{"compound": "CaLa2Ni2", "space_group": "R-3m, No. 166", "method": "r2SCAN", "maximum local moment m_max [Bohr magnetons]": 0.27, "net magnetization [T]": 0.03, "abs((N_↑ − N_↓)/(N_↑ + N_↓)) at EF [%]": 8, "ferromagnetic stabilization energy relative to the lowest competing magnetic order [meV per magnetic atom]": 7.6}
{"compound": "Ta5B6", "space_group": "Cmmm", "method": "r2SCAN", "volume per atom [Å³ per atom]": 10.6, "observed": "volume = 10.61 Å³/atom (diffraction)"}
{"compound": "Ba2CeZrO6", "space_group": "C2/m, No. 12", "method": "r2SCAN", "enthalpy of formation [eV atom⁻¹]": -3.50}
{"compound": "FeIr", "space_group": "P4/mmm, No. 123", "method": "PBE", "volume per atom [Å³ per atom]": 13.2}
{"compound": "Cs2CaPdF6", "space_group": "I4/mmm, No. 139", "method": "r2SCAN", "crystallographic density Dx [g cm⁻³]": 4.60, "energy relative to competing phases [meV per atom]": 50, "crystal binding energy relative to isolated atoms [eV atom⁻¹]": 4.17}
{"compound": "Ba2CuO2Cl", "space_group": "R3m, No. 160", "method": "DD-r²SCANH with spin-orbit coupling", "computed energy band gap [eV]": 5.07}
{"compound": "calcite-type CdCO3", "method": "PBE0", "computed energy band gap [eV]": 5.43}
{"compound": "MnAlAs2", "space_group": "I-42d, No. 122", "method": "r2SCAN", "maximum local moment m_max [Bohr magnetons]": 3.91, "net magnetization [T]": 0.50, "abs((N_↑ − N_↓)/(N_↑ + N_↓)) at EF [%]": 100, "ferromagnetic stabilization energy relative to the lowest competing magnetic order [meV per magnetic atom]": 67}
{"compound": "Zr2WNiSi2", "space_group": "P-62m, No. 189", "method": "r2SCAN", "crystallographic density Dx [g cm⁻³]": 8.30, "energy relative to competing phases [meV per atom]": 123, "crystal binding energy relative to isolated atoms [eV atom⁻¹]": 6.24, "D(EF) [per eV per atom]": 0.22}
{"compound": "Li7Mn2O9", "space_group": "Cm", "method": "r²SCAN+U", "enthalpy of formation [eV atom⁻¹]": -1.86}
{"compound": "NbOI2", "space_group": "C2, No. 5", "method": "PBE", "enthalpy of formation [eV atom⁻¹]": -1.31}
{"compound": "LiCaF3", "space_group": "R3c, No. 161", "method": "r²SCAN+rVV10", "enthalpy of formation [eV atom⁻¹]": -3.79}
{"compound": "FeB2O4", "space_group": "C2, No. 5", "method": "r²SCAN+U", "total magnetic moment per atom [Bohr magnetons per atom]": 0.00}
{"compound": "Ce3Co7P5", "space_group": "I-4m2, No. 119", "method": "r2SCAN", "remark": "the magnetic order is undecided", "maximum local moment m_max [Bohr magnetons]": 1.98, "net magnetization [T]": 0.32, "abs((N_↑ − N_↓)/(N_↑ + N_↓)) at EF [%]": 58}
{"compound": "ordered Ba0.5Sr0.5I2", "space_group": "P2_12_12_1, No. 19", "method": "r²SCAN+rVV10", "crystallographic density Dx [g cm⁻³]": 4.66, "energy relative to competing phases [meV per atom]": 22, "crystal binding energy relative to isolated atoms [eV atom⁻¹]": 3.66}
{"compound": "MgFe(OH)4", "space_group": "P-3m1, No. 164", "method": "r²SCAN+rVV10", "maximum local moment m_max [Bohr magnetons]": 3.48, "net magnetization [T]": 0.59}